CuInSeS [No. 24], 1 + 1 superlattice by r²SCAN0 -> computed E_gap 1.86 eV; vs experimental value: CuInSeS (alloy, I-42d): band gap = 1.2 eV
calcium copper oxide CaCu₂O₃ [No. 59] by HSE -> computed E_gap 0.00 eV
BaSrOTe [No. 28], 2 + 2 superlattice by DSH -> computed E_gap 3.27 eV
ordered TaAs₀.₅P₀.₅ [No. 44], 1 + 1 superlattice by HSE -> computed E_gap 0.00 eV
TiNi2Ge2 [I4/mmm] by r²SCAN -> computed E_gap 0.00 eV
gallium bismuth antimonide Ga₂BiSb [No. 115], 4 + 4 superlattice by HSE -> computed E_gap 0.00 eV
ordered Mo₀.₅W₀.₅O₃ [No. 143], 2 + 2 superlattice by DD-r²SCANH -> computed E_gap 3.84 eV
Hf4In [Immm] by GGA-PBEsol -> computed E_gap 0.00 eV